Within DFT (PBEsol), tetragonal MgRuGe [P4/nmm] is found to have a square-wire resistivity ρ (w = 8 nm, T = 300 K) of 33.7 μΩ·cm.
Within DFT (r2SCAN), sulvanite-type Cu$_3$NbS$_4$ is found to have a formation energy of -0.7 eV atom⁻¹.
Within r2SCAN, of the electrons alone, at long wavelengths, monoclinic TiGe$_2$O$_6$ [C2] is found to have a refractive index of 1.757 and a n$_{max}$ − n$_{min}$ of 0.075.
Within Boltzmann equation in PET-MAD (on a structure that the potential relaxed and DFT didn't), FeSeS [P21/c] (temperature: 300, grain: 50) is found to have a thermal-conductivity-weighted median phonon mean free path at 300 K from the BTE with a machine-learning interatomic potential of 64.7 nm and a mean LTC in 50 nm grains at 300 K from Boltzmann transport calculations using a machine-learned force field of 9.9 W/m·K.
Within r2SCAN, from the optical spectrum, tetragonal PtCu$_3$Ga$_8$ [P4/mmm] (wavelength: 532, thickness: 10) is found to have a free-carrier plasma energy of 6.47 eV.
rhombohedral La$_2$TeF$_4$ [R$\bar{3}$m] was studied in DD-r2SCANH with spin-orbit coupling, where its calculated bandgap equals 3.7 eV.
trigonal Sr$_2$AuH$_3$ [P$\bar{3}$m1] was studied in hybrid DFT (HSE06), where its calculated E$_g$^dir equals 2.81 eV, its D$_{calc}$ equals 5.62 g/cc and its energy relative to competing phases equals 112 meV atom⁻¹.
Within PBEsol, harmonic, HfGeSi [Cmcm] (element: Ge) is found to have a PBEsol frequency of the lowest zone-center optical mode (imaginary given as negative) of 90 cm⁻¹, a highest Γ-point phonon frequency without LO-TO splitting (PBEsol) of 310 cm⁻¹, a minimum phonon wavenumber over wave vectors that double the unit cell (DFT-PBEsol, negative when imaginary) of 61 cm⁻¹, a most negative phonon frequency (PBEsol, 0 if no imaginary modes) of 0 cm⁻¹, an upper edge of the PBEsol phonon spectrum of 322 cm⁻¹ and an average phonon frequency (PBEsol) of 197 cm⁻¹.
monoclinic LiSr$_2$Ge$_6$ [Cm] was studied in DFT (r2SCAN), where its D$_{calc}$ equals 4.77 g/cc, its cohesive energy per atom equals 3.47 eV atom⁻¹ and its density of states at the Fermi level equals 0.529 per eV per atom.
Within DFT (r2SCAN), monoclinic BaTi$_2$O$_5$ [C2] is found to have a D$_{calc}$ of 5.09 g/cc, an energy relative to competing phases of 5 meV atom⁻¹ and a cohesive energy per atom of 6.59 eV atom⁻¹. In experiments on it, the density is 5.2 g/cm³ (monoclinic, single crystal).
orthorhombic CsNaTiSe$_3$ [Cmcm] was studied in DFT (r2SCAN), where its ε$_∞$ equals 5.51.
zinc-blende AlAs [F-43m] was studied in DFT (r2SCAN), where its volume equals 23 Å^3/atom. In experiments on it, the volume is 22.67 Å³/atom (diffraction).